HSE06 predicts that the W-Ni-Zn compound WNi$_{6}$Zn (space group P4/mmm) (ε$_{biax}$ = +2% in the (001) plane) (remark: without LO-TO splitting) has a maximum zone-center phonon frequency (no LO-TO splitting) of 279 cm⁻¹.

r2SCAN predicts that rubidium scandium telluride (RbScTe$_{2}$) (space group R$\bar{3}$m) (remark: without LO-TO splitting) has a maximum zone-center phonon frequency (no LO-TO splitting) of 234 cm⁻¹.

PBEsol gives lithium lanthanum tantalum oxide (LiLa$_{2}$TaO$_{6}$) (space group P2$_{1}$/c) (remark: without LO-TO splitting) a maximum zone-center phonon frequency (no LO-TO splitting) of 725 cm⁻¹.

PBEsol gives CdPbGeO4 (space group Pmc21) (remark: without LO-TO splitting) a maximum zone-center phonon frequency (no LO-TO splitting) of 500 cm⁻¹.

PBEsol predicts that ZnV2O6 (space group Amm2) (at 2 GPa) (remark: without LO-TO splitting) has a maximum zone-center phonon frequency (no LO-TO splitting) of 1062 cm⁻¹. Experimentally, ZnV2O6 (C2/m) at ambient pressure has a highest zone-centre phonon of 914 cm⁻¹ (powder, Raman).

PBEsol gives ordered AlP$_{0.2}$Sb$_{0.8}$ (space group I$\bar{4}$) (ε$_{biax}$ = +1.2% in the (001) plane) (remark: without LO-TO splitting) a maximum zone-center phonon frequency (no LO-TO splitting) of 384 cm⁻¹.

rigid-ion Morse (force field) gives high-pressure clinoenstatite (MgSiO3) (space group C2/c) (at 2 GPa) (remark: without LO-TO splitting) a maximum zone-center phonon frequency (no LO-TO splitting) of 945 cm⁻¹. When MgSiO3 (R-3) at ambient pressure is measured, the highest zone-centre phonon is 802 cm⁻¹ (powder, 293 K, Raman spectroscopy).

PET-OMAD-S (machine-learned potential) predicts that Cd$_{3}$Pb$_{2}$STe$_{4}$ (space group R3m) (lattice parameters set to Cd$_{3}$Hg$_{2}$STe$_{4}$ values) (remark: without LO-TO splitting) has a maximum zone-center phonon frequency (no LO-TO splitting) of 209 cm⁻¹.

PBEsol predicts that orthorhombic Br$_{3}$CsPb (-2.4% [100] uniaxial strain) (remark: without LO-TO splitting) has a maximum zone-center phonon frequency (no LO-TO splitting) of 146 cm⁻¹.

MACE-MPA-0 (machine-learned potential) predicts that Al4NPAs2 (space group Pm) (on the lattice of Ga4NPAs2) (remark: without LO-TO splitting) has a maximum zone-center phonon frequency (no LO-TO splitting) of 562 cm⁻¹.

HISS predicts that ordered AuGaS$_{1.5}$Se$_{0.5}$ (space group C2) (remark: without LO-TO splitting) has a maximum zone-center phonon frequency (no LO-TO splitting) of 369 cm⁻¹.

HISS gives barium yttrium oxide (BaY$_{2}$O$_{2}$) (space group I4/mmm) (remark: without LO-TO splitting) a maximum zone-center phonon frequency (no LO-TO splitting) of 512 cm⁻¹.

PBEsol gives LaAgMo2O8 (space group I-4) (at 20 GPa) (remark: without LO-TO splitting) a maximum zone-center phonon frequency (no LO-TO splitting) of 885 cm⁻¹.

PET-OMat-S (machine-learned potential) gives barium strontium zinc silicide (BaSrZnSi) (space group R3m) (remark: without LO-TO splitting) a maximum zone-center phonon frequency (no LO-TO splitting) of 276 cm⁻¹.

PBEsol gives ordered Ga$_{0.75}$Al$_{0.25}$N (space group Cm) (remark: without LO-TO splitting) a maximum zone-center phonon frequency (no LO-TO splitting) of 851 cm⁻¹.

BEEF-vdW predicts that WRuSi2 (space group P-6m2) (remark: without LO-TO splitting) has a maximum zone-center phonon frequency (no LO-TO splitting) of 425 cm⁻¹.

PBEsol gives NbVO5 (space group Pmn21) (+1.6% biaxial strain in the (001) plane) (remark: without LO-TO splitting) a maximum zone-center phonon frequency (no LO-TO splitting) of 973 cm⁻¹.

r2SCAN gives AgCr4NiTe8 (space group F-43m) (remark: doubtful: the run may have ended in a false, metastable or unconverged electronic or spin state; without LO-TO splitting) a maximum zone-center phonon frequency (no LO-TO splitting) of 240 cm⁻¹.

PBEsol predicts that BNTi$_{2}$ (space group Cmcm) (sheared by +0.75% between the [100] and [010] axes) (remark: without LO-TO splitting) has a maximum zone-center phonon frequency (no LO-TO splitting) of 843 cm⁻¹.

PET-OMat-S (machine-learned potential) gives the Ca-La-Cu-Ga compound CaLaCuGa (space group F$\bar{4}$3m) (remark: without LO-TO splitting) a maximum zone-center phonon frequency (no LO-TO splitting) of 173 cm⁻¹.

MACE-MPA-0 (machine-learned potential) predicts that Pt2Si (space group Fm-3m) (remark: without LO-TO splitting) has a maximum zone-center phonon frequency (no LO-TO splitting) of 304 cm⁻¹.

r2SCAN gives ilmenite NaNbO$_{3}$ (ε$_{biax}$ = +2% in the (0001) plane) (remark: without LO-TO splitting) a maximum zone-center phonon frequency (no LO-TO splitting) of 776 cm⁻¹.

HSE06 predicts that Au$_{2}$HgS$_{3}$SiTe (space group Cm) (remark: without LO-TO splitting) has a maximum zone-center phonon frequency (no LO-TO splitting) of 524 cm⁻¹.

rVV10 gives C$_{2}$Cl$_{4}$S$_{2}$ (space group P2$_{1}$/c) (at a pressure of 1.5 GPa) (remark: without LO-TO splitting) a maximum zone-center phonon frequency (no LO-TO splitting) of 791 cm⁻¹.